Q: What does TPSS give for NaCl-type YbSe ((001)-plane biaxial strain: +1%)?
A: The average volume per atom is 26.0 Å^3/atom.
As measured, unstrained YbSe (Fm-3m) has a volume of 22.67 Å³/atom (diffraction).

Task: estimate the GGA-PBEsol result for Ruddlesden–Popper K2NiF4 ((001)-plane biaxial strain: -1.2%).
Answer: lattice parameter along the a axis 3.957 angstrom, c-axis lattice parameter 13.04 angstrom, ρ 3.463 g/cm3, average nearest-neighbor distance 2.170 angstrom, minimum first-shell distance around F 1.978 angstrom and distance from fluorine to the furthest atom in its first coordination sphere 2.010 angstrom
As measured, unstrained K2NiF4 (K2NiF4 type, I4/mmm) has a = 4.01, c = 13.08 Å.